The (10-10) surface of WTeO6 (R-3) (4.4 Å film) was studied in PBE, where its valence band maximum below the vacuum level equals 8.55 eV.
Within rev-vdW-DF2, a neutral Mo-on-S antisite defect (MoS) (next to 3 Mo) in WMoS₄ (P-6m2) (simulation box of 24 atoms) is found to have an average outward displacement of the defect's nearest neighbors of -0.043 Å and a largest displacement magnitude among host-lattice atoms of 0.066 Å.
HfZr₂N₃ (P-3m1) was studied in PET-OMAD-S (machine-learned potential), where its cell volume per atom equals 11.6 Å^3/atom.
dhcp palladium(0001) (6.8 Å thin film) was studied in PBE, where its surface energy σ equals 1.34 J m-2. In experiments on Pd (fcc, Fm-3m), the mean surface energy is 2.1 J/m².
A neutral F monovacancy (VF) in BaCdPF (P4/nmm) (vs. pure elements, 32 atoms/cell) was studied in PBE, where its energy of formation equals 6.13 eV.
Bi incorporated on the Ge sublattice (BiGe) (site 1 of 2) in SiGe (P6₃mc) (1 in every 16 substituted) was studied in r2SCAN (remark: doubtful: it includes the strain energy of another functional's geometry), where its substitution energy E_sub equals 1.68 eV.
The (11-20) surface of CdHgSeTe (R3m) (6.7 Å film) was studied in HSE06, where its valence band maximum below the vacuum level equals 5.73 eV.
A neutral Ga monovacancy (VGa) (site 2 of 3) in Ga₃AlN₄ (Cm) (simulation box of 32 atoms) was studied in PBEsol (remark: doubtful), where its total spin magnetic moment of the cell equals 2.985 μ_B.
Bi4Sb4TeSe11 (Pm) was studied in PBE+D3(BJ), where its formation energy per atom equals -0.33 eV/atom.
Within PBEsol, ZrTiSi₂(100) (Pmn2₁) (5.6 Å thin film) is found to have a surface energy σ of 2.08 J m-2.
BiCuSeO (P4/nmm) was studied in LDA, where its calculated maximum gap around the Fermi energy equals 0.265 eV and its calculated electronic gap between occupied and empty levels equals 0.265 eV. In experiments on BiCuSeO (P4/nmm), the band gap is 0.8 eV (ZrCuSiAs type).
Within HSE06@PBE, a two-dimensional crystal of orthorhombic germanium monosulfide (1L nanosheet) is found to have a valence band maximum below the vacuum level of 5.29 eV. Experimentally, GeS (orthorhombic layered, Pnma) has an ionisation energy of 5.74 eV (XPS).